Simulation summary

When rhombohedral BaTiO<sub>3</sub> (+2.25% axial strain in the [11-20] direction) is calculated with GGA-PBEsol, the volume is 12.9 Å³/atom. When unstrained BaTiO3 (R3m) is measured, the volume is 12.84 Å³/atom (diffraction). When scheelite-type LuVO<sub>4</sub> (-1% isotropic strain within the (110) plane) is calculated with GGA-PBEsol, the lowest optical phonon at the zone centre (negative if imaginary) is 111.7 cm⁻¹, the mean electronic relative permittivity is 5.390 and the long-wavelength refractive index (mean over directions) is 2.322. We ran r2SCAN+D3(BJ) on W3SnS7Se (P3m1) and found that its volume is 19.3 Å³/atom. When Mg2Zn3Se3Te2 (R3m) is calculated with GGA-PBEsol, the elastic constant C13 is 31.68 GPa, the elastic constant C33 is 91.64 GPa, the elastic constant C44 is 14.37 GPa, the Poisson's ratio (Hill average) is 0.332, the longitudinal speed of sound in a polycrystal is 4.011 km/s and the transverse speed of sound in a polycrystal is 2.010 km/s. When W<sub>2</sub>IrPt (Cmmm) is calculated with HISS, the density of states within about 0.2 eV of the Fermi level is 0.386 states/eV per atom. We ran HSE on Sn<sub>2</sub>HfSiO<sub>8</sub> (C2/m) and found that its theoretical band gap is 4.28 eV. When Be<sub>2</sub>ZnSSe<sub>2</sub> (Cmc2<sub>1</sub>) is calculated with r²SCAN, the lowest optical phonon at the zone centre (negative if imaginary) is 84.61 cm⁻¹, the mean electronic relative permittivity is 5.609 and the long-wavelength refractive index (mean over directions) is 2.368. We ran GGA-PBEsol on orthorhombic TiNbW2N4 (Pmm2) and found that its phonon-limited resistivity at 300 K is 55.7 μΩ cm. We ran r2SCAN+D3(BJ)-ATM on Mg<sub>3</sub>Zn<sub>4</sub>O<sub>7</sub> (R3m) (+3% isotropic strain within the (0001) plane) and found that its mean electronic relative permittivity is 3.690 and its long-wavelength refractive index (mean over directions) is 1.921. We ran HSE on TiCuB (Cmcm) and found that its volume is 10.8 Å³/atom. When Cu3Ge (Pm-3m) is calculated with LDA (remark: without LO-TO splitting), the top optical phonon is 231 cm-1. We ran mBEEF on HfZr<sub>3</sub>Zn<sub>2</sub> (P4mm) and found that its density of states within about 0.2 eV of the Fermi level is 0.934 states/eV per atom. We ran HSE on Tl<sub>3</sub>BiTe<sub>4</sub> (I4/mmm) and found that its volume is 33.5 Å³/atom. We ran rigid-ion Morse (force field) on Sr<sub>3</sub>Sc<sub>2</sub>O<sub>6</sub> (I4/mmm) (-1.2% isotropic strain within the (001) plane) and found that its energy relative to the unstrained cell is 4.175 meV/atom and its mean in-plane stress, positive in tension is -3.700 GPa. When GaAl<sub>3</sub>Sb<sub>4</sub> (P-4m2) is calculated with GW (G0W0 from HSE06), the theoretical band gap is 1.67 eV. When LiSiNO (Pmmn) is calculated with RPA@r2SCAN, the energy of formation is -1.80 eV/atom. When ZrAuZn<sub>4</sub> (P6/mmm) is calculated with r2SCAN+SOC, the density of states within about 0.2 eV of the Fermi level is 0.384 states/eV per atom. We ran HSE12s on ScGe2 (Cmcm) (+1% biaxial strain in the (001) plane) and found that its lowest optical phonon at the zone centre (negative if imaginary) is 84.94 cm⁻¹. We ran vdW-DF3-opt2 on NaCd2GaO4 (I-42m) and found that its volume is 14.7 Å³/atom. When SnSi<sub>9</sub> (Imm2) is calculated with LAK (remark: doubtful: it includes the strain energy of another functional's geometry), the energy of formation is 0.07 eV/atom. We ran GFN1-xTB (tight binding) on In3AlP3Sb (R3m) (remark: without LO-TO splitting) and found that its top optical phonon is 366 cm-1. We ran rVV10 on MgZr<sub>2</sub>Al (P4/mmm) and found that its density of states within about 0.2 eV of the Fermi level is 0.872 states/eV per atom and its mean Fermi velocity is 3.145 10⁵ m/s. We ran HSE on Hg<sub>3</sub>ZnSeTe<sub>3</sub> (Pmm2) ((001) plane strained biaxially by +2.4%, remaining dimensions unchanged) and found that its theoretical smallest direct gap is 0.197 eV. When MoSi (P4/nmm) is calculated with N12, the density of states within about 0.2 eV of the Fermi level is 0.391 states/eV per atom, the mean Fermi velocity is 3.963 10⁵ m/s, the Drude plasma energy (mean over directions) is 3.688 eV, the Drude plasma energy (in the basal plane) is 3.825 eV, the Drude plasma energy (along c) is 3.398 eV and the resistivity times mean free path, ρλ (mean over directions) is 17.49 10⁻¹⁶ Ω m².